Q: What does DFT (PBE) give for Hf2Zr3TiN6 [Cm] ((001) plane strained biaxially by +1%)?
A: The density of states within about 0.4 eV of the Fermi level is 0.351 states/eV per atom.

Measurements on GaAs (F-43m) find a volume of 22.59 Å³/atom (diffraction).
Q: What does r2SCAN meta-GGA give for wurtzite gallium(III) arsenide [P63mc]?
A: The volume is 22.9 Å³ per atom.

Measurements on SeS (phase not stated) at ambient pressure find a density of 3.1 g/cm³.
Q: What does PBE+D3(BJ) give for selenium monosulfide [P2] (external pressure of 1.5 GPa)?
A: The lattice constant a is 4.816 Å, the lattice constant b is 3.931 Å, the density is 4.203 g/cm³, the mean distance to the nearest neighbour is 2.212 Å, the longest distance from S to its first shell of neighbours is 2.309 Å and the change in volume is -7.420 %.

Q: What does PET-OMAD-S (machine-learned potential) give for InAlN2 [P3m1] ((0001) plane strained biaxially by -2%)?
A: The volume is 12.6 Å³ per atom.

Q: What does DFT (PBEsol) give for ScInN2 [R-3m] (+3.6% biaxial strain in the (0001) plane, other dimensions held)?
A: The energy relative to the unstrained cell is 43.03 meV/atom and the mean in-plane stress, positive in tension is 15.12 GPa.

Q: What does DFT (PBEsol) give for CdZnO2 [P-4m2]?
A: The lowest optical phonon at the zone centre (negative if imaginary) is 93.59 cm⁻¹.

Task: estimate the MEAM (force field) result for wurtzite aluminum nitride [P63mc] (+2.4% [0001] uniaxial strain).
Answer: energy relative to the unstrained cell 4.604 meV/atom and uniaxial stress, positive in tension 6.036 GPa

In experiments on unstrained VCoSi (Pnma), the volume is 12.23 Å³/atom (293 K, diffraction).
Task: estimate the PET-OMat-S+D3(BJ) (machine-learned potential) result for VCoSi [F-43m] (+3% [001] uniaxial strain).
Answer: volume 13.0 Å³ per atom

Q: What does r2SCAN meta-GGA give for SiGe [Pmma] (+1% biaxial strain in the (001) plane)?
A: The computed smallest direct gap is 0.791 eV.

Task: estimate the SevenNet-l3i5 (machine-learned potential) result for HfTiTa2N4 [P2/m].
Answer: energy of formation -1.37 eV per atom

Measurements on BiMnO3 (perovskite) find a saturation moment per atom of 0.72 μB.
Task: estimate the rev-vdW-DF2 result for bismuth manganite [C2/m].
Answer: net moment 0.00 μB per atom

Task: estimate the MACE-MPA-0 (machine-learned potential) result for Mo2Co3Pd3 [Pmmm].
Answer: energy of formation 0.13 eV per atom